Calculated properties

Task: estimate the r²SCAN result for Sr4Ti3O10 in I4/mmm (-0.5% biaxial strain in the (001) plane) (remark: without LO-TO splitting).
Answer: top zone-centre optical mode 731 1/cm

Task: estimate the GGA-PBEsol result for zhangpeishanite (BaFCl) (+3.6% shear strain between [001] and [110]).
Answer: strain energy 1.876 meV per atom and τ 0.743 GPa

Task: estimate the HSE result for Y2ZnAl3 in P6_3/mmc.
Answer: computed electronic band gap 0.00 eV

Task: estimate the r2SCAN+D3(BJ)-ATM result for Mg2Ti3Ag in P4/mmm (remark: doubtful).
Answer: net magnetization 0.23 Bohr magnetons per atom

Q: What does r²SCAN give for GaAl3N4 in R3m (+2% biaxial strain in the (0001) plane)?
A: The atomic volume is 11.0 A^3/atom.

Q: What does PET-OMat-S (machine-learned potential) give for La2RhGa in P4/mmm?
A: The lowest optical-branch frequency at the BZ center (negative for an imaginary mode) is 48.50 1/cm.

Task: estimate the LDA result for MgCdZn2S4 in R3m.
Answer: atomic volume 20.7 A^3/atom

Q: What does LDA give for FeAsTe in P2_1/c (-1% uniaxial strain along [010])?
A: The computed smallest direct gap is 0.791 eV.

Task: estimate the non-SCC DFTB (tight binding) result for gamma-trisilicon tetranitride in Fd-3m (+3% biaxial strain in the (111) plane, other dimensions held) (remark: without LO-TO splitting).
Answer: top zone-centre optical mode 736 1/cm
When unstrained Si3N4 (beta, P63/m) is measured, the highest zone-centre phonon is 1045 cm⁻¹ (ceramic, 300 K, micro-Raman).

Q: What does CHGNet 0.3.0 (machine-learned potential) give for Co2HfSi2 in I4/mmm (+0.75% biaxial strain in the (100) plane) (remark: without LO-TO splitting)?
A: The top zone-centre optical mode is 371 1/cm.

Task: estimate the r²SCAN result for YCrF6 in R-3 (-1.5% biaxial strain in the (0001) plane).
Answer: atomic volume 16.3 A^3/atom

Task: estimate the r2SCANh result for Cs2CdSnCl6 in Fm-3m.
Answer: computed electronic band gap 2.74 eV

Q: What does RPA@PBEsol give for titanium(III) nitride in P-6m2 (remark: doubtful: it includes the strain energy of another functional's geometry)?
A: The ΔEf is -1.39 eV atom⁻¹.
As measured, TiN (face-centred cubic, Fm-3m) has a formation enthalpy of -80.5 kcal/mol.

Task: estimate the PET-OMAD-S (machine-learned potential) result for CuAg in Pmmn.
Answer: Hill-averaged shear modulus GH 36.02 GPa, Hill-averaged Young's modulus 99.06 GPa, Poisson's ratio (Hill) 0.375, aggregate compressional wave velocity VP 4.236 km s⁻¹, S-wave velocity of the polycrystalline material 1.893 km s⁻¹ and Debye temperature from elastic constants 262.8 K

Q: What does r²SCAN give for In5SnSb3Te in P1 (-3.6% uniaxial strain along [010], other dimensions held)?
A: The lowest optical-branch frequency at the BZ center (negative for an imaginary mode) is 45.34 1/cm.

Task: estimate the LDA result for Tl2PdHgCl6 in C2/m.
Answer: atomic volume 24.4 A^3/atom

Task: estimate the MS-B86bl result for Sc2ZrZn in P4/mmm.
Answer: ΔEf -0.20 eV atom⁻¹

Q: What does r²SCAN give for Cd2MgS2Te in P3m1 (remark: without LO-TO splitting)?
A: The top zone-centre optical mode is 303 1/cm.

Task: estimate the TM result for Li4ZnN2 in R-3m.
Answer: ΔEf -0.40 eV atom⁻¹

Q: What does LDA give for CdZn4Se4Te in Cm?
A: The computed electronic band gap is 0.67 eV.

Task: estimate the mBEEF result for WMoO6 in R3m (+2% uniaxial strain along [0001]).
Answer: atomic volume 14.3 A^3/atom

Q: What does LDA give for Nb2Mn in I4/mcm?
A: The near-Fermi-level density of states (DOS, window half-width ≈ 0.4 eV) is 1.419 states/eV per atom and the largest atomic spin magnetic moment is 0.000 Bohr magnetons.

Q: What does r2SCAN+D3(BJ)-ATM give for InGaB2N4 in Amm2 (+3.6% uniaxial strain along [010])?
A: The computed electronic band gap is 2.12 eV.

Task: estimate the MACE-MPA-0+D3(BJ) (machine-learned potential) result for SrH2PbO2BrCl in Cm.
Answer: S-wave velocity of the polycrystalline material 1.295 km s⁻¹ and Debye temperature from elastic constants 164.7 K

Task: estimate the MACE-MPA-0 (machine-learned potential) result for Rb5Li3O4 in P-43m (remark: doubtful: the cell and its end members may not have kept one structure).
Answer: excess enthalpy over a mechanical mixture of Fm-3m Li2O and Fm-3m Rb2O 384.8 meV per atom

Q: What does SCAN give for La3AlC in Pm-3m?
A: The near-Fermi-level density of states (DOS, window half-width ≈ 0.4 eV) is 0.692 states/eV per atom.

Task: estimate the PBEsol on HSE06 bands + SOC result for NaLi2Sb in R3m.
Answer: electron mobility (directional average, 300 K) 273.5 cm²/(V s), mobility of electrons within the basal plane at T = 300 K 230.8 cm²/(V s), electron mobility parallel to c at 300 K 358.9 cm²/(V s), μh (300 K, directional average) 56.33 cm²/(V s), hole drift mobility μp (⊥ c, T = 300 K) 83.42 cm²/(V s) and hole mobility along the c axis at 300 K 2.139 cm²/(V s)

Task: estimate the r2SCAN+D3(BJ) result for NaICl2 in P6_3/mmc (remark: without LO-TO splitting).
Answer: top zone-centre optical mode 293 1/cm

Q: What does evGW0@r2SCAN give for Hf2CN4 in P-3m1?
A: The computed electronic band gap is 3.66 eV.

Task: estimate the r2SCAN-L result for ZrTiSi in P4/nmm.
Answer: ΔEf -0.76 eV atom⁻¹

Q: What does GGA-PBEsol give for PtCu2Al3 in Cmmm?
A: The atomic volume is 13.4 A^3/atom.

Task: estimate the r²SCAN result for VMoN in P4/nmm.
Answer: near-Fermi-level density of states (DOS, window half-width ≈ 0.2 eV) 0.567 states/eV per atom